We ran GGA-PBE on monoclinic CrPtO₂ in C2/m, No. 12 and found that its net magnetization is 0.00 μ_B/atom.
We ran PBE+D3(BJ) on hexagonal Mo₂VTaSe₈ in P6̄m2, No. 187 and found that its net magnetization is 0.07 μ_B/atom.
When orthorhombic Ni₂CoFe in Pmm2, No. 25 (uniaxially strained by +1% along [001], zero transverse strain) is calculated with LDA, the net magnetization is 1.36 μ_B/atom.
In experiments on Cu2MnSnS4 (I-42m), the saturation moment per atom is 0.5875 μB (in a saturating field, 1.4 K, vibrating-sample magnetometry). We ran MS2 on stannite Cu2MnSnS4 in I-42m and found that its net magnetization is 0.62 μ_B/atom.
We ran r2SCAN+rVV10 on BaMoP2O8 in C2/m (-0.8% biaxial strain in the (001) plane) and found that its net magnetization is 0.17 μ_B/atom.
When tetragonal Mn₂Na₄Rb₂O₅ in P4₂/mnm, No. 136 is calculated with r²SCAN, the net magnetization is 0.00 μ_B/atom.
As measured, CoPd (alloy, Fm-3m) has a saturation moment per atom of 1.165 μB (magnetic induction). When CoPd in R-3m is calculated with r²SCAN, the net magnetization is 1.11 μ_B/atom.
When Mg2LaMn9 in P63/mmc is calculated with GGA-PBE, the net magnetization is 0.51 μ_B/atom.
When cubic FeLaSe₃ in Pm3̄m, No. 221 (in the LaFeS₃ lattice) is calculated with LDA, the net magnetization is 0.33 μ_B/atom.
Experiment gives PtCo (P4/mmm) a net moment of 1.2 μB/atom. When L10 PtCo is calculated with r²SCAN, the net magnetization is 1.21 μ_B/atom.
When rhombohedral NiCoO₂ in R3̄m, No. 166 is calculated with r²SCAN, the net magnetization is 0.25 μ_B/atom.
We ran r²SCAN on MgNi2O3 in Immm and found that its net magnetization is 0.00 μ_B/atom.
When tetragonal Pt₃Co₂Rh in P4/mmm, No. 123 (uniaxial strain ε = +1% along [100]) is calculated with GGA-PBE, the net magnetization is 0.80 μ_B/atom.
We ran GGA-PBE on monoclinic CoRu in Cm, No. 8 (uniaxial strain ε = -1.5% along [001]) and found that its net magnetization is 0.22 μ_B/atom.
We ran RPBE on tetragonal NiCoHfSi₂ in I4̄m2, No. 119 and found that its net magnetization is 0.14 μ_B/atom.
Experimentally, BiFeO3 (perovskite) has a saturation moment per atom of 0.01 μB (in a saturating field, 5 K, weak ferromagnetism of canted antiferromagnet, epitaxial film, SQUID magnetometry). We ran GGA-PBEsol on rhombohedral BiFeO₃ in R3c, No. 161 (remark: not the ground state) and found that its net magnetization is 0.64 μ_B/atom.
We ran r²SCAN on monoclinic V₂Sb₂Fe₂O₉ in P2₁/c, No. 14 and found that its net magnetization is 0.00 μ_B/atom.
We ran GGA-PBE on orthorhombic Fe₃Mo₃Ge₂ in Pmmm, No. 47 (uniaxially strained by -4.5% along [100], zero transverse strain) and found that its net magnetization is 0.66 μ_B/atom.
We ran r²SCAN on melilite-type FeBa₂Ge₂O₇ and found that its net magnetization is 0.00 μ_B/atom.
When tetragonal PtFe₂Co in P4/mmm, No. 123 (in the RuFe₂Pt lattice) is calculated with GGA-PBEsol, the net magnetization is 0.00 μ_B/atom.
When triclinic RuLaBa₂O₆ in P1̄, No. 2 is calculated with mBJ, the net magnetization is 0.30 μ_B/atom.
When hexagonal ordered FeTe₀.₅Se₀.₅ in P6̄m2, No. 187 (at a pressure of 3 GPa) is calculated with GGA-PBEsol, the net magnetization is 0.71 μ_B/atom.
When monoclinic MnCrB₈ in P2/m, No. 10 is calculated with GGA-PBE, the net magnetization is 0.07 μ_B/atom.
When orthorhombic ordered PbMnP₀.₅As₀.₅ in Pmm2, No. 25 is calculated with MS2, the net magnetization is 0.00 μ_B/atom.